Calculated properties

SCAN predicts that the (010) face of monoclinic ordered Na0.5Li0.5SbSe2 (space group Cm) (14.3 Å film) has an ionization energy of 4.92 eV. optB86b-vdW predicts that SnPb5O8 (space group P42212) (remark: doubtful) has a directional harmonic mean hole mass ⟨1/m_h*⟩⁻¹ of 1.175 m0. MS2 gives KRbWCl6 (space group F-43m) (remark: doubtful: it includes the strain energy of another functional's geometry) a ΔH_f of -1.41 eV per atom. vdW-DF predicts that an isolated sheet of trigonal TiSSe (space group P3m1) (1 layer) has a density of electronic states g(E) within roughly 0.2 eV on either side of the Fermi level of 0.237 states/eV per atom. Experimentally, Tl3AsSe3 (R3m) has a volume of 28.50 Å³/atom (diffraction). DFT-PBE gives rhombohedral Tl3AsSe3 (space group R3m) a volume of 31.9 A^3/atom. WC gives O-site N (N_O) (next to 2 Ta) in orthorhombic TaScBa2O6 (space group Amm2) (1 in 18) (remark: doubtful: it includes the strain energy of another functional's geometry) an energy of substitution of 4.42 eV. PET-OMat-S (machine-learned potential) predicts that the (11-20) face of hexagonal NiHI (space group P63/mmc) (4.4 Å film) has a γ_surf of 0.10 J m-2. PBEsol+D3(BJ) predicts that Zn-site Al (Al_Zn) (site 3 of 3) in orthorhombic ordered Mg0.5Zn0.5O (space group Amm2) (1 in 6) (remark: doubtful: it includes the strain energy of another functional's geometry) has an energy of substitution of -1.28 eV. When bulk In (I4/mmm) is measured, the band gap is 0 eV (a metal, no gap). DFT-PBE gives the (10-11) face of rhombohedral In (space group R-3m) (11.5 Å film) a calculated electronic band gap of 0.00 eV. When ZnTe (zincblende, F-43m) is measured, the electron affinity is 3.53 eV (300 K). DFT (LDA) predicts that the (110) face of zinc-blende ZnTe (8.5 Å film) has an electron affinity χ of 3.45 eV. PET-OMat-S (machine-learned potential) gives monoclinic TaTe2 (space group C2/m) a ΔH_f of -0.38 eV per atom. DFT-PBEsol predicts that the (010) surface of CrFeAs2 (space group Pmc21) (12.1 Å film) has a magnetic moment of 0.68 μB/atom. MACE-MPA-0+D3(BJ) (machine-learned potential) gives trigonal ordered Hf0.5Zr0.5S2 (space group P-3m1) a volume of 21.8 A^3/atom. DFT-PBE gives O-site N (N_O) (next to 3 Al and 1 Mg) in cubic ordered Mg0.5Zn0.5Al2O4 (space group F-43m) (3.12% N) a total magnetization of the cell of 1 μ_B and a highest spin moment of any atom of 0.580 μ_B. Experimentally, TaCuS3 (Pnma) has a volume of 19.80 Å³/atom (diffraction). SevenNet-0 (machine-learned potential) predicts that orthorhombic TaCuS3 (space group Pnma) has a volume of 20.2 A^3/atom. HSE06@PBE gives a neutral Mg-on-Ta antisite in Mg2TaMoO6 (space group R3) (40-atom cell) (remark: not the ground state) a calculated maximum gap around the Fermi energy of 1.138 eV, a calculated energy gap between occupied and unoccupied states of 1.138 eV, a total magnetization of the cell of 9 μ_B and a highest spin moment of any atom of 2.237 μ_B. optB86b-vdW predicts that Ge-site Sb (Sb_Ge) (site 5 of 5) in trigonal ordered Ge0.625Si0.375 (space group P3m1) (1 in 20) (remark: doubtful: it includes the strain energy of another functional's geometry) has an energy of substitution of 0.88 eV. DFT-r2SCAN gives the (110) face of orthorhombic VScSi4 (space group F222) (4.1 Å film) (remark: doubtful: it includes the strain energy of another functional's geometry) a γ_surf of 1.19 J m-2. DFT-PBEsol gives rhombohedral Sn2CdCaO6 (space group R3) a directional harmonic mean hole mass ⟨1/m_h*⟩⁻¹ of 2.099 m0, a Voigt–Reuss–Hill shear modulus of 50.84 GPa, a VRH Young's modulus of 134.3 GPa, a maximum zone-centre vibrational frequency of the computational cell of 572.0 cm-1, a ΔE_mix vs. R-3 CaSnO3 and R-3 CdSnO3 of -5.055 meV/atom and a ν_VRH of 0.321. DFT-PBE predicts that the (11-20) face of trigonal ordered In0.5Al0.5P0.5Sb0.5 (space group P3m1) (8.5 Å film) has a mean nearest-neighbour distance of 2.513 Å, a film thickness (nucleus to nucleus) of 7.712 Å and a closest atom–atom distance of 2.352 Å. SevenNet-0 (machine-learned potential) gives monoclinic Pt5NiGeSi5 (space group Pm) a volume of 14.7 A^3/atom. DFT-PBE gives a neutral Sn vacancy defect (Vac_Sn) (site 1 of 4) in monoclinic ordered Sn0.5Si0.125Ge0.375 (space group Pm) (32-atom cell, from the pure elements) (remark: doubtful: it includes the strain energy of another functional's geometry) an E_f of 1.79 eV. MACE-MPA-0+D3(BJ) (machine-learned potential) predicts that a sheet of ZrSn2S6 (space group C2/m) (1 layer) has a ΔH_f of -0.78 eV per atom. DFT-PBE gives a (0001)-oriented slab of Zn (about 7 Å thick, with Ag for the outermost Zn) (remark: doubtful) an E_vac − E_F of 4.55 eV. MACE-MPA-0 (machine-learned potential) predicts that Hg-site Ga (Ga_Hg) (site 3 of 6) in trigonal ordered HgS0.5Se0.5 (space group P3m1) (1 in 18) has an energy of substitution of -0.91 eV. PBE+D3(BJ) gives an isolated sheet of monoclinic ordered In0.75Ga0.25Te (space group Pm) (3 layers) a cleaving energy of 0.33 J m-2. Experiment gives HgTe (F-43m) an ionisation energy of 5.5 eV (photoelectric threshold). DFT-PBE predicts that the (10-10) face of trigonal HgTe (space group P3221) (10.9 Å film) has an ionization energy of 5.12 eV. MACE-MPA-0 (machine-learned potential) gives Ga substituting for Si (next to 4 C) in Si3C2Ge (space group I-4m2) (1 in 15) an energy of substitution of 0.83 eV. AM05 predicts that a sheet of AuBr has an electron affinity χ of 2.98 eV. LAK predicts that B-site S (S_B) (site 1 of 2) in hexagonal Sc3YB8 (space group P6/mmm) (1 in 16) (remark: doubtful: it includes the strain energy of another functional's geometry) has an energy of substitution of 0.71 eV. rSCAN predicts that the (111) face of antifluorite Mg2Ge (3.7 Å film) has an electron affinity χ of 2.74 eV. PBE0 predicts that orthorhombic CrLi2O4 (space group Cmcm) has a calculated maximum gap around the Fermi energy of 4.618 eV and a calculated energy gap between occupied and unoccupied states of 4.618 eV.